{"formula": "tetragonal Hf4Co4Ge7", "sg": "No. 139", "case": "-1% biaxial strain in the (001) plane", "xc": "PET-OMat-S (machine-learned potential)", "volume [Å³ per atom]": 14.9}
{"formula": "tetragonal ordered Zr0.75Ti0.25O2", "sg": "No. 121", "case": "-2% biaxial strain in the (110) plane", "xc": "SevenNet-l3i5 (machine-learned potential)", "volume [Å³ per atom]": 11.3}
{"formula": "rhombohedral Al3Ir", "sg": "No. 166", "xc": "DFT (PBEsol)", "volume [Å³ per atom]": 15.1}
{"formula": "AgNaF2", "sg": "R-3m", "xc": "PBE+D3", "volume [Å³ per atom]": 14.1}
{"formula": "Ta2CN", "sg": "P4/nmm", "case": "+3% biaxial strain in the (100) plane", "xc": "SevenNet-0 (machine-learned potential)", "volume [Å³ per atom]": 11.4}
{"formula": "cubic indium suboxide", "sg": "No. 224", "xc": "SevenNet-l3i5 (machine-learned potential)", "volume [Å³ per atom]": 20.4}
{"formula": "delafossite CuAlO2", "sg": "R-3m", "xc": "DFT (PBE)", "volume [Å³ per atom]": 10.3, "lab value": "volume = 10.04 Å³/atom (diffraction)"}
{"formula": "cubic cobalt ferrite", "sg": "No. 227", "case": "at 20 GPa", "xc": "DFT (PBEsol)", "volume [Å³ per atom]": 8.7}
{"formula": "tetragonal W3SeO12", "sg": "No. 99", "case": "at 4 GPa", "xc": "DFT (PBEsol)", "volume [Å³ per atom]": 13.1}
{"formula": "Ni3Sn3Sb", "sg": "Cm", "xc": "vdW-DF2", "volume [Å³ per atom]": 21.3}
{"formula": "hcp copper", "case": "at 6 GPa", "xc": "EAM (force field)", "volume [Å³ per atom]": 11.6, "lab value": "Cu (Fm-3m) at ambient pressure: volume = 11.81 Å³/atom (diffraction)"}
{"formula": "W3MoTeSe7", "sg": "Pm", "case": "-1.5% biaxial strain in the (001) plane", "xc": "GFN1-xTB (tight binding)", "remark": "doubtful: it relaxed to a cell whose proportions differ from the given one's by over 8%", "volume [Å³ per atom]": 19.0}
{"formula": "orthorhombic V3HfO8", "sg": "No. 71", "xc": "MACE-MPA-0 (machine-learned potential)", "volume [Å³ per atom]": 11.0}
{"formula": "orthorhombic TaPb2ScO6", "sg": "No. 38", "case": "+1.5% biaxial strain in the (100) plane", "xc": "DFT (PBE)", "volume [Å³ per atom]": 14.5}
{"formula": "rhombohedral ordered PbTe0.5S0.5", "sg": "No. 166", "case": "+1% uniaxial strain along [11-20]", "xc": "DFT (PBEsol)", "volume [Å³ per atom]": 29.3}
{"formula": "orthorhombic ordered AlAs0.75Sb0.25", "sg": "No. 38", "xc": "PET-OMat-S (machine-learned potential)", "volume [Å³ per atom]": 25.2}